SCAN predicts that Cs4As3Cl3 [#8] has a calculated bandgap energy of 0.6 eV. AM05 predicts that a neutral missing F atom (next to 2 Co) in Na2FeCoF6 [#12] (relative to the pure elements, supercell of 30 atoms) (remark: doubtful: it includes the strain energy of another functional's geometry) has a defect formation enthalpy ΔH_f of 4.1 eV. Measurements on MoS2 (2H monolayer, P63/mmc) find an ionisation energy of 6.02 eV (monolayer, UPS). revPBE gives a free-standing 2D crystal of 3R-MoS2 (4 monolayers) (remark: doubtful) a valence band maximum below the vacuum level of 5.3 eV. As measured, HfO2 (phase not stated) has an electronic permittivity of 4 (refractive index squared) and a refractive index of 1.95 (infrared). PBE gives rutile HfO2 [#136] a ⟨ε_∞⟩ of 4.644, an orientationally averaged refractive index in the long-wavelength limit of 2.155 and a refractive index difference n_e − n_o of 0.136. MEAM (force field) predicts that L12 NiPt3 has a G_H of 75.49 GPa, a VRH Young's modulus of 206.7 GPa and a mixing energy relative to Pt and Ni in the Fm-3m structure of -112.7 meV atom⁻¹. PBEsol+U gives ScCrFeCoO6 [#146] a highest spin magnetic moment among all atomic sites of 4.294 μB. SCAN predicts that YNbO4 [#13] has a harmonic average of the effective mass of holes over crystal directions of 1.779 m_e. PBEsol predicts that Cu3In2AlO6 [#12] has a G_H of 47.12 GPa, a VRH Young's modulus of 127.8 GPa, a Poisson's ratio ν_H in the Hill approximation of 0.356, a polycrystalline longitudinal elastic wave velocity v_l of 5.886 km/s and a transverse wave speed c_T in a polycrystalline solid of 2.784 km/s. PBE predicts that a neutral missing Sb atom in NiSb2 [#58] (supercell size: 24 atoms) has an avg. 1NN radial relaxation around the defect (+ outward, − inward) of 0.077 angstrom and a largest displacement of a host atom of 0.187 angstrom. MACE-MPA-0 (machine-learned potential) predicts that the (010) surface of HfZrO4 [Cmmm] (6.9 Å film) has a surface formation energy of 0.6 J m-2. optB88-vdW predicts that TaNbAsP [#44] has an electronic density of states near the Fermi level (within about 0.2 eV) of 0.160 states/eV per atom. PBEsol predicts that the Ru3Ga4 (001) surface [#12] (4.8 Å thick film) has an electronic density of states near the Fermi level (within about 0.2 eV) of 1.210 states/eV per atom. LDA predicts that the (001) surface of ZrPtSi [Pnma] (15.1 Å film) has a workfunction of 3.8 eV. PBEsol predicts that a neutral Nb antisite on the W site in NbWSe2Te2 [#156] (supercell size: 24 atoms) (remark: doubtful) has an electronic density of states near the Fermi level (within about 0.4 eV) of 0.586 states/eV per atom. HSE06 predicts that the marcasite FeS2 (001) surface [#58] (5.1 Å thick film) (remark: doubtful: the k-mesh, or the interpolation on it, may be too coarse) has a calculated bandgap energy of 0.2 eV. LDA predicts that the (11-20) surface of InGaAlSb3 [P3m1] (4.4 Å film) has an EA of 3.8 eV. r²SCAN gives the (11-20) surface of MoP [P-6m2] (11.2 Å film) a workfunction of 4.6 eV. PBEsol predicts that the Ca2CuO2Cl2 (100) surface [#139] (5.7 Å thick film) has a mean nearest-neighbor separation of 2.279 angstrom, a film thickness (nucleus to nucleus) of 3.991 angstrom and a closest atom–atom distance of 1.901 angstrom. LDA gives Sn3PbS4 [Pm-3m] a V/N of 23 Å³ per atom. PBE gives the Li2TaNbO6 (11-20) surface [#148] (5.2 Å thick film) (remark: doubtful: the cells may differ in a second way, such as a distortion that only some of them made, so their differences needn't come from the stated change) a valence band maximum below the vacuum level of 6.7 eV. PBE0@PBE predicts that a free-standing 2D crystal of Pd3P2S8 [#164] (2 monolayers) has a valence band maximum below the vacuum level of 7.7 eV. PBEsol predicts that the (11-20) surface of CdZnSe2 [P3m1] (6.3 Å film) (remark: doubtful: it includes the strain energy of another functional's geometry) has a surface formation energy of 0.3 J m-2. Measurements on InSb (F-43m) find a volume of 33.98 Å³/atom (diffraction). PBE+D3(BJ) gives InSb [#129] a V/N of 28 Å³ per atom. PBEsol gives a neutral Al antisite on the In site (site 5 of 5) in In5AlN6 [#156] (supercell size: 36 atoms) an avg. 1NN radial relaxation around the defect (+ outward, − inward) of -0.207 angstrom and a largest displacement of a host atom of 0.226 angstrom. PBEsol gives an Al-on-Hg substitution in HgZnSe2 [#160] (-1% equibiaxial strain in (0001) ∥ cubic {111}, replacing 1 in every 7) a unit-cell edge length a of 4.108 angstrom, a c of 20.64 angstrom, an average distance from the impurity site to the 4 nearest atoms of 2.411 angstrom and a relative change in volume per atom of -0.406 %. r²SCAN gives IrSi2 [Fm-3m] a V/N of 15 Å³ per atom. PW91 gives AlGaBP3 [#6] a m_e* of 0.48 m_e. r²SCAN gives In5AlAs2P4 [#25] a m_e* of 0.08 m_e. PBE gives HfCoNiSi2 [#119] a unit-cell edge length a of 3.737 angstrom and a c of 9.706 angstrom. PBE gives a Ni-on-Cr substitution in NbCrP [#62] (substitution level 1/8) an electronic density of states near the Fermi level (within about 0.4 eV) of 0.759 states/eV per atom, a near-E_F spin polarization of 9.41 %, a net magnetic moment of the simulation cell (spin only) of 8.29 μB and a highest spin magnetic moment among all atomic sites of 1.128 μB. PBEsol gives a neutral Se interstitial in Cd10SSe9 [P1] (40-atom cell) a largest displacement of a host atom of 1.293 angstrom. RPBE gives CsScMoWO8 [#156] (remark: doubtful) a harmonic average of the effective mass of holes over crystal directions of 3.323 m_e.